DFT results

| formula | symmetry | case | functional | remark | highest-frequency Γ mode without LO–TO splitting [cm⁻¹] | lab value |
|---|---|---|---|---|---|---|
| WRuNi2 | I4/mmm | - | PBEsol | without LO-TO splitting | 245 | - |
| CuAl | P6/mmm | - | SOGGA | without LO-TO splitting | 364 | - |
| Cr2Ir | Cmcm | +2.25% shear strain between [100] and [010] | PBEsol | without LO-TO splitting | 277 | - |
| Li3Lu2ScPt3Pb3 | Imm2 | - | PBEsol | without LO-TO splitting | 346 | - |
| Ti3Mo3N4 | P4mm | - | PET-OMat-S (machine-learned potential) | without LO-TO splitting | 591 | - |
| CrSiTe3 (chromium silicon telluride) | R-3 | +2.4% uniaxial strain along [1-100], other dimensions held | PET-OMat-S+D3(BJ) (machine-learned potential) | without LO-TO splitting | 499 | CrSiTe3 (R-3): highest zone-centre phonon = 518 cm⁻¹ (at a low temperature, by Raman spectroscopy, on a single crystal) |
| NbMo2Se2Te4 | P-6m2 | - | r²SCAN+rVV10 | without LO-TO splitting | 291 | - |
| GeSi3 | P-4m2 | - | r²SCAN | without LO-TO splitting | 495 | Si0.75Ge0.25 (diamond-type random alloy, Fd-3m): highest zone-centre phonon = 502 cm⁻¹ (film, 300 K, Raman scattering) |